Simulation summary

## H2V2O5 in C2/m, (001) biaxial strain, ε = -1.2%
r²SCAN results
density of states N(E) averaged over approximately EF ± 0.2 eV: 0.207 states/eV per atom
degree of spin polarisation around EF: 100 %
maximum local spin moment: 1.069 μ_B
strain energy Es: 3.019 meV atom⁻¹
⟨σ∥⟩ (tension positive): -3.870 GPa

## phosphorus in Pm-3m, external pressure of 2.5 GPa
SCAN+rVV10 results
density of states N(E) averaged over approximately EF ± 0.2 eV: 0.284 states/eV per atom
average vF: 16.68 10⁵ m/s

## orthorhombic perovskite strontium molybdate(IV) in Imma, +6.75% [100]/[001] shear strain
r2SCAN+SOC results
density of states N(E) averaged over approximately EF ± 0.2 eV: 0.414 states/eV per atom

## CrVTi3N5 in R3m, biaxially strained by +2% in the (0001) plane, cell otherwise fixed
HSE results
density of states N(E) averaged over approximately EF ± 0.2 eV: 0.213 states/eV per atom
degree of spin polarisation around EF: -28.82 %
maximum local spin moment: 2.558 μ_B

## manganese aluminum boride MAB phase in Cmmm
r2SCAN+rVV10 results
density of states N(E) averaged over approximately EF ± 0.2 eV: 0.320 states/eV per atom
degree of spin polarisation around EF: 65.09 %
maximum local spin moment: 0.533 μ_B
observed: ordered moment 0.71 μB (for Mn, 1.6 K, neutron powder diffraction)

## AgNi3Al4 in P-4m2, -0.8% uniaxial deformation along [001]
optB88-vdW results
density of states N(E) averaged over approximately EF ± 0.2 eV: 0.347 states/eV per atom

## LaBiS in P4/nmm, -0.8% biaxial strain in the (001) plane
GGA-PBEsol results
remark: doubtful: the k-mesh, or the interpolation on it, may be too coarse
density of states N(E) averaged over approximately EF ± 0.2 eV: 0.115 states/eV per atom

## SnHgSTe in P2/m
AM05 results
density of states N(E) averaged over approximately EF ± 0.2 eV: 0.259 states/eV per atom

## In3GaP2Bi2 in Amm2, on the lattice of In3GaP2Sb2
r²SCAN results
density of states N(E) averaged over approximately EF ± 0.2 eV: 0.041 states/eV per atom

## Al4IrPt2Cu in Cmmm
GGA-PBEsol results
density of states N(E) averaged over approximately EF ± 0.2 eV: 0.356 states/eV per atom

## Pt2Si3 in P6_3/mmc, external pressure of 12 GPa
LDA results
density of states N(E) averaged over approximately EF ± 0.2 eV: 0.256 states/eV per atom

## CuCo3TaTi in R3m
r2SCAN+rVV10 results
density of states N(E) averaged over approximately EF ± 0.2 eV: 1.121 states/eV per atom

## niobium monoxide in Pm-3m, +1.5% uniaxial deformation along [111]
HSE results
density of states N(E) averaged over approximately EF ± 0.2 eV: 0.235 states/eV per atom

## AuSn4InSb4 in P2, -1.5% uniaxial strain along [001]
r²SCAN results
remark: doubtful
density of states N(E) averaged over approximately EF ± 0.2 eV: 0.464 states/eV per atom

## TiCdMg2 in P4/mmm
GGA-PBEsol results
density of states N(E) averaged over approximately EF ± 0.2 eV: 0.964 states/eV per atom
average vF: 3.045 10⁵ m/s

## MoPtAu in Cmmm, on the lattice of MoPdPt
HSE results
density of states N(E) averaged over approximately EF ± 0.2 eV: 0.526 states/eV per atom
Voigt–Reuss–Hill shear modulus: 115.3 GPa
Hill-averaged Young's modulus: 308.4 GPa
Poisson's ratio νH in the Hill approximation: 0.337
vL (polycrystal): 5.087 km/s
S-wave velocity of the polycrystalline material: 2.521 km/s

## Co3CrLa2P4 in P-4m2
r²SCAN results
remark: doubtful
density of states N(E) averaged over approximately EF ± 0.2 eV: 0.421 states/eV per atom
degree of spin polarisation around EF: 17.46 %
maximum local spin moment: 3.373 μ_B

## In2AlPdRh2Zr3 in Amm2, (001) biaxial strain, ε = +2%
r²SCAN results
density of states N(E) averaged over approximately EF ± 0.2 eV: 0.509 states/eV per atom
strain energy Es: 8.953 meV atom⁻¹
⟨σ∥⟩ (tension positive): 3.753 GPa

## NbZr4CN4 in R3m
GGA-PBEsol results
density of states N(E) averaged over approximately EF ± 0.2 eV: 0.317 states/eV per atom

## Sb3Se4 in R-3m
r2SCAN+D3(BJ) results
density of states N(E) averaged over approximately EF ± 0.2 eV: 0.406 states/eV per atom

## SnAg in P4mm
PBEsol+D3(BJ) results
remark: doubtful
density of states N(E) averaged over approximately EF ± 0.2 eV: 0.327 states/eV per atom

## PtIr7 in Fmm2, uniaxial ε_[001] = +3%, ε⊥ = 0
r²SCAN results
density of states N(E) averaged over approximately EF ± 0.2 eV: 1.342 states/eV per atom
strain energy Es: 22.41 meV atom⁻¹
tension-positive uniaxial stress: 15.61 GPa

## Ni4Pt in I4/m, biaxially strained by +2.4% in the (001) plane, cell otherwise fixed
GGA-PBEsol results
density of states N(E) averaged over approximately EF ± 0.2 eV: 1.601 states/eV per atom
degree of spin polarisation around EF: -75.11 %
maximum local spin moment: 0.659 μ_B
magnetocrystalline anisotropy energy (positive for an easy axis): -0.307 meV atom⁻¹
K_MCA (> 0 for an easy axis): -4.123 MJ/m³
atomic orbital magnetic moment (most magnetic element): 0.030 μ_B

## W2TaS6 in Cm, -1.6% uniaxial deformation along [010]
rev-vdW-DF2 results
density of states N(E) averaged over approximately EF ± 0.2 eV: 0.335 states/eV per atom
strain energy Es: 3.329 meV atom⁻¹
tension-positive uniaxial stress: -3.570 GPa

## InFe6Si in P-6m2
WC results
density of states N(E) averaged over approximately EF ± 0.2 eV: 0.556 states/eV per atom
degree of spin polarisation around EF: -27.30 %
maximum local spin moment: 2.209 μ_B

## Al2Co3Ta3 in R32
r²SCAN results
density of states N(E) averaged over approximately EF ± 0.2 eV: 0.704 states/eV per atom

## Cu2Ge in Fm-3m
r²SCAN results
density of states N(E) averaged over approximately EF ± 0.2 eV: 0.367 states/eV per atom
average vF: 10.78 10⁵ m/s
Voigt–Reuss–Hill shear modulus: 24.44 GPa
Hill-averaged Young's modulus: 68.38 GPa
stiffness matrix element C11: 130.9 GPa
stiffness matrix element C12: 103.6 GPa

## NbNaCs2OCl5 in I4mm
GGA-PBEsol results
remark: doubtful: the average over energy may be far from the value at the Fermi level itself, and can even change the other way
density of states N(E) averaged over approximately EF ± 0.2 eV: 0.469 states/eV per atom

## Sc6Te2S in C2/m
mBEEF results
density of states N(E) averaged over approximately EF ± 0.2 eV: 0.698 states/eV per atom

## BaMg2Cd3 in P4/mmm
GGA-PBEsol results
density of states N(E) averaged over approximately EF ± 0.2 eV: 0.470 states/eV per atom
Voigt–Reuss–Hill shear modulus: 22.21 GPa
Hill-averaged Young's modulus: 55.49 GPa
stiffness matrix element C11: 48.61 GPa
stiffness matrix element C12: 25.15 GPa
stiffness matrix element C13: 29.31 GPa

## Li3Ag5 in P4/mmm, external pressure of 9 GPa
LAK results
density of states N(E) averaged over approximately EF ± 0.2 eV: 0.299 states/eV per atom

## Ir4Cr in I4/m, lattice fixed to that of CrCo4
LDA results
density of states N(E) averaged over approximately EF ± 0.2 eV: 0.632 states/eV per atom